{"compound": "tetragonal Li2SrSiTe4", "space_group": "I-42m, tetragonal", "method": "DFT-r2SCAN", "crystal density [g/cm^3]": 4.39, "energy above the lowest-energy combination of other phases [meV/atom]": -4, "cohesive energy per atom [eV atom⁻¹]": 3.34}
{"compound": "SrMg5Sn2", "space_group": "Immm", "method": "DFT-r2SCAN", "compression modulus [GPa]": 41}
{"compound": "hexagonal SmCo4Cu", "space_group": "P-6m2, hexagonal", "system": "(11-20)-oriented surface", "method": "DFT-r2SCAN", "surface energy γ [J m⁻²]": 1.76}
{"compound": "tetragonal Ca4SnS5", "space_group": "I4/mmm, tetragonal", "method": "r2SCAN+rVV10", "ΔE_f [eV atom⁻¹]": -2.07}
{"compound": "orthorhombic TeSeO4", "space_group": "Ima2, orthorhombic", "system": "(11-1)-oriented surface", "method": "DFT-r2SCAN", "remark": "may be polar", "surface energy γ [J m⁻²]": 0.68}
{"compound": "tetragonal BiFeO4", "space_group": "I41md, tetragonal", "method": "r2SCAN+U", "compression modulus [GPa]": 169}
{"compound": "Mn3Fe3Ga2", "space_group": "Pmmm", "method": "r2SCAN+DMFT at 600 K with a fixed double counting, paramagnetic", "DMFT spectral gap in the paramagnetic state [eV]": 0.0, "largest equal-time local moment along one axis in DMFT [μB]": 3.16, "largest long-lived local moment along one axis in paramagnetic DMFT [μB]": 2.76}
{"compound": "tetragonal ordered ZnTe0.2Se0.8", "space_group": "I-4, tetragonal", "method": "DD-RSH-CAM with spin-orbit coupling", "calculated DD-RSH-CAM minimum direct gap minus fundamental gap [eV]": 0.00}
{"compound": "SbAsSe3", "space_group": "P21/c", "method": "DFT-HSE06", "calculated bandgap energy [eV]": 1.71}
{"compound": "monoclinic ordered Ga0.5Al0.5PO4", "space_group": "C2, monoclinic", "method": "DFT-r2SCAN", "volume per atom [A^3/atom]": 14.2}
{"compound": "MoF3", "space_group": "R-3c", "method": "r2SCAN+U", "shear modulus G [GPa]": 20, "Young's modulus [GPa]": 48}
{"compound": "tetragonal Tl2HgSiTe4", "space_group": "I-42m, tetragonal", "method": "r2SCAN+rVV10", "shear modulus G [GPa]": 13, "Young's modulus [GPa]": 33}
{"compound": "tetragonal ordered MgTe0.5Se0.5", "space_group": "P-4m2, tetragonal", "method": "the RPA on formation and cohesion (on r2SCAN's orbitals)", "atomisation energy per atom within the random phase approximation (RPA) [eV atom⁻¹]": 3.12, "ACFDT-RPA formation energy [eV atom⁻¹]": -1.29}
{"compound": "monoclinic LuMnSn2", "space_group": "C2/m, monoclinic", "method": "DFT-r2SCAN", "volume per atom [A^3/atom]": 24.1}
{"compound": "cubic Sc3GaC", "space_group": "Pm-3m, cubic", "method": "DFT-r2SCAN", "volume per atom [A^3/atom]": 17.8}
{"compound": "2H-WTe2", "space_group": "P63/mmc, hexagonal", "method": "a photovoltaic cell's simulation (drift-diffusion, with HSE06's gap and AMSET on r2SCAN's bands)", "power conversion efficiency under 520 nm laser illumination [%]": 20.2, "FF under 520 nm laser irradiation [%]": 77, "short-circuit responsivity under a 520 nm laser [mA/W]": 419, "Voc (520 nm laser) [V]": 0.63}
{"compound": "orthorhombic Mn3Fe", "space_group": "Pmmm, orthorhombic", "system": "(010)-oriented surface", "method": "DFT-r2SCAN", "surface energy γ [J m⁻²]": 1.84}
{"compound": "tetragonal ZrMn4Ni15", "space_group": "P4/mmm, tetragonal", "system": "(110)-oriented surface", "method": "DFT-r2SCAN", "surface energy γ [J m⁻²]": 2.42}
{"compound": "orthorhombic Ag3AsSe4", "space_group": "Pmn21, orthorhombic", "method": "G0W0 with the Wannier-Mott model (from r2SCAN)", "remark": "with the binding by the Wannier-Mott model", "calculated optical gap E_opt from G_0W_0 plus the Bethe-Salpeter equation [eV]": 0.83, "lowest direct excitonic transition energy from G₀W₀ and the Bethe–Salpeter equation [eV]": 0.90}
{"compound": "CsLuCdTe3", "space_group": "Cmcm", "method": "r2SCAN+rVV10", "net magnetic moment μ [Bohr magnetons per atom]": 0.00}
{"compound": "monoclinic YS2", "space_group": "P21/c, monoclinic", "method": "DFT-r2SCAN", "shear modulus G [GPa]": 47.6, "Young's modulus [GPa]": 120}
{"compound": "cubic Sr3Al2O6", "method": "DFT-HSE06", "calculated bandgap energy [eV]": 5.70, "expt.": "band gap = 6.3 eV"}
{"compound": "beta-BiFeO3", "method": "r2SCAN+U", "compression modulus [GPa]": 181, "expt.": "BiFeO3 (R3c): bulk modulus = 100 GPa (powder, synchrotron XRD in a diamond anvil cell at room temperature)"}
{"compound": "cubic Ta3Cr3N", "space_group": "Fd-3m, cubic", "method": "DFT-r2SCAN", "ΔE_f [eV atom⁻¹]": -0.41}
{"compound": "tetragonal Rb3ZnH5", "space_group": "I4/mcm, tetragonal", "method": "DFT-r2SCAN", "shear modulus G [GPa]": 11, "Young's modulus [GPa]": 26}
{"compound": "monoclinic MnZr2Se4", "space_group": "C2/m, monoclinic", "method": "DFT-r2SCAN", "ΔE_f [eV atom⁻¹]": -1.40}
{"compound": "orthorhombic Fe2Co3Al", "space_group": "Cmmm, orthorhombic", "method": "DFT-r2SCAN", "crystal density [g/cm^3]": 7.64, "energy above the lowest-energy combination of other phases [meV/atom]": 15, "cohesive energy per atom [eV atom⁻¹]": 4.84, "density of states at the Fermi energy [per eV per atom]": 0.17}
{"compound": "hexagonal Zr3Ti2Si3", "space_group": "P63/mcm, hexagonal", "method": "DFT-r2SCAN", "remark": "the magnetic order is undecided", "largest site-resolved magnetic moment [μB]": 0.28, "J_s [T]": 0.00, "magnitude of the spin polarisation P at the Fermi energy [%]": 0.00, "E(lowest non-FM order) − E(FM) [meV per magnetic atom]": -5}
{"compound": "tetragonal Cu3SiO4", "space_group": "P4/n, tetragonal", "method": "r2SCAN+U+rVV10", "shear modulus G [GPa]": 39, "Young's modulus [GPa]": 107}
{"compound": "Pr3Rh2Sn2", "space_group": "Pbcm", "method": "DFT-r2SCAN", "shear modulus G [GPa]": 29, "Young's modulus [GPa]": 77}
{"compound": "tetragonal ordered ZnTe0.5S0.5", "space_group": "I-42d, tetragonal", "system": "(102)-oriented surface", "method": "DFT-r2SCAN", "surface energy γ [J m⁻²]": 0.38}
{"compound": "rhombohedral CaTi(BO3)2", "space_group": "R-3, rhombohedral", "method": "DFT-HSE06", "calculated bandgap energy [eV]": 4.91}